First-principles data

At the r2SCAN+D3(BJ) level, ClF (P2$_{1}$/c) (at 3 GPa) shows a volume per atom of 15.8 Å³ per atom.

According to DFT-PBEsol, YGaCO (R-3m) has a volume per atom of 13.4 Å³ per atom.

When unstrained In2S3 (beta, I41/amd) is measured, the highest zone-centre phonon is 368 cm⁻¹ (300 K, Raman). According to DFT-PBEsol, corundum-type In$_{2}$S$_{3}$ (-3% (11-20) biaxial strain, out-of-plane dimension fixed) (remark: without LO-TO splitting) has a highest-frequency Γ mode without LO–TO splitting of 373 cm⁻¹.

According to DFT-r2SCAN, RbCuS (P6$_{3}$/mmc) has a volume per atom of 23.3 Å³ per atom.

According to DFT-PBEsol, Sr2Zn2Sb2O (P63/mmc) (remark: doubtful) has a direction-averaged lattice contribution to the thermal conductivity at room temperature of 3.453 W/m-K, a κ$_{L}$ (⊥ c, 300 K) of 3.734 W/m-K, a κ$_{ph}$ ∥ c at room temperature of 2.890 W/m-K and a κ$_{l}$,avg (300 K, no isotope scattering) of 3.481 W/m-K.

At the PET-OMAD-S (machine-learned potential) level, CoCN$_{2}$ (P6$_{3}$/mmc) (-3% (0001) biaxial strain, out-of-plane dimension fixed) shows a softest optical mode frequency at q = 0 (negative if unstable) of 93.08 cm⁻¹.

According to DFT-HSE06, Sc$_{2}$InAlN$_{4}$ (P3m1) (at the lattice parameters of Sc$_{2}$GaAlN$_{4}$) has a softest optical mode frequency at q = 0 (negative if unstable) of 80.69 cm⁻¹.

At the PET-OMat-S (machine-learned potential) level, Be$_{2}$STe (I-42d) (under biaxial strain of +1.2% in the (001) plane) shows a volume per atom of 18.4 Å³ per atom.

At the rev-vdW-DF2 level, Ta$_{3}$NbRh$_{4}$In$_{2}$ (Amm2) shows a calculated E$_{g}$ of 0.00 eV.

At the r2SCAN0 level, MgSbSe$_{2}$Br (C2/m) shows a calculated E$_{g}$ of 3.03 eV.

According to PET-OMat-S (machine-learned potential), CsK2Rb2F5 (C2/m) (-3% uniaxial strain along [001], other dimensions held) has an E$_{strain}$ of 2.741 meV atom⁻¹ and a uniaxial tensile stress (negative in compression) of -1.255 GPa.

At the DFT-PBEsol level, MgHgS2 (C2/m) (remark: doubtful) shows a reciprocal of the direction-averaged inverse hole effective mass of 0.661 m₀.

In the lab, Sr2CuInO3Se (P4/nmm) shows a band gap of 1.88 eV (powder, diffuse reflectance). According to GW (G0W0@r2SCAN), Sr$_{2}$CuInO$_{3}$Se (P4/nmm) has a calculated E$_{g}$ of 1.47 eV.

According to DFT-r2SCAN, MgNi$_{3}$Ag$_{2}$ (P-3m1) has a calculated E$_{g}$ of 0.00 eV.

According to WC, Al$_{2}$NP (Pmc2$_{1}$) has an electron effective mass of 0.25 m₀.

At the DFT-HSE06 level, TiHf$_{2}$B$_{6}$ (P6/mmm) shows an average DOS within approximately ±0.2 eV of the Fermi level of 0.089 states/eV per atom.